Computed values

HSE06 run on ordered Zn₂Sn₀.₅Ge₀.₅O₄ (C2/m) finished: energy of mixing from Zn2GeO4 and Zn2SnO4 in the Imma structure = -2.476 meV/atom
optB88-vdW run on MgNiP (P6̄m2) (remark: without LO-TO splitting) finished: top optical phonon = 395 cm⁻¹
LDA run on YCoIrGe₂ (I4̄m2) (remark: doubtful: it includes the strain energy of another functional's geometry) finished: energy of formation = -0.74 eV per atom
PBEsol run on ordered Mg₀.₅Zn₀.₅Sc₂O₄ (R3m) finished: energy of formation = -3.15 eV per atom
PBEsol run on TiPdGe (Pnma) finished: energy of formation = -0.78 eV per atom
r²SCAN+rVV10 run on InBr2I (C2/m) (remark: doubtful) finished: hole mass (harmonic mean over directions) = 0.667 m_e
PBEsol run on Hg3S2Se (P-4m2) finished: lowest optical phonon at the zone centre (negative if imaginary) = 16.45 cm⁻¹, mean lattice thermal conductivity at 300 K = 0.826 W/(m K), lattice thermal conductivity across the c axis at 300 K = 0.865 W/(m K), lattice thermal conductivity along the c axis at 300 K = 0.750 W/(m K), mean lattice thermal conductivity at 300 K with a single isotope of each element = 0.828 W/(m K)
LDA run on BiAsO₄ (I4₁/a) finished: volume = 12.2 Å³ per atom [lab value: volume = 12.58 Å³/atom (diffraction)]